First-principles data

ScInN2 (space group P4/mmm), -2% uniaxial strain along [110]
functional: PBEsol
lattice constant a: 3.195 Å
lattice constant c: 4.632 Å
density: 6.595 g/cm³
mean distance to the nearest neighbour: 2.230 Å
shortest distance from In to its first shell of neighbours: 2.230 Å
longest distance from In to its first shell of neighbours: 2.316 Å

HfZrCN (space group No. 160), -0.75% biaxial strain in the (0001) plane
functional: PBEsol
lattice constant a: 3.218 Å
lattice constant c: 15.98 Å
density: 10.29 g/cm³
mean distance to the nearest neighbour: 2.274 Å
shortest distance from Zr to its first shell of neighbours: 2.290 Å
longest distance from Zr to its first shell of neighbours: 2.309 Å

MnP-type iron monophosphide (space group No. 62)
functional: PBEsol
lattice constant a: 5.103 Å
lattice constant b: 3.008 Å
lattice constant c: 5.716 Å
density: 6.572 g/cm³
mean distance to the nearest neighbour: 2.208 Å
lab value: a = 5.099, b = 3.251, c = 5.695 Å (diffraction, on the paper's own axes), density 6.07 g/cm³ (MnP type, 298 K)

Zr5HfCN5 (space group P3m1), +3% uniaxial strain along [1-100]
functional: PBEsol
lattice constant a: 3.300 Å
lattice constant c: 15.65 Å
density: 8.219 g/cm³
mean distance to the nearest neighbour: 2.277 Å
shortest distance from Hf to its first shell of neighbours: 2.266 Å
longest distance from Hf to its first shell of neighbours: 2.332 Å

Dy₄GdGa₃ (space group No. 140)
functional: PBE+U
lattice constant a: 7.614 Å
lattice constant c: 14.32 Å

Mo₃SnS₈ (space group No. 187), -0.5% biaxial strain in the (0001) plane
functional: r2SCAN+D3(BJ)
lattice constant a: 3.258 Å
lattice constant c: 24.53 Å
density: 4.884 g/cm³
mean distance to the nearest neighbour: 2.442 Å
shortest distance from Sn to its first shell of neighbours: 2.500 Å
longest distance from Sn to its first shell of neighbours: 2.500 Å

BaAl4 (space group I4/mmm)
functional: r²SCAN
lattice constant a: 4.559 Å
lattice constant c: 11.33 Å
density: 3.458 g/cm³
mean distance to the nearest neighbour: 2.869 Å
shortest distance from Ba to its first shell of neighbours: 3.497 Å
longest distance from Ba to its first shell of neighbours: 3.636 Å
lab value: a = 4.57, c = 11.25 Å (Al4Ba type), density 3.54 g/cm³ (X-ray density)

WSnS4 (space group Imma), -3% biaxial strain in the (001) plane
functional: PBEsol
lattice constant a: 6.451 Å
lattice constant b: 7.330 Å
lattice constant c: 10.89 Å
density: 5.557 g/cm³
mean distance to the nearest neighbour: 2.421 Å
shortest distance from S to its first shell of neighbours: 2.368 Å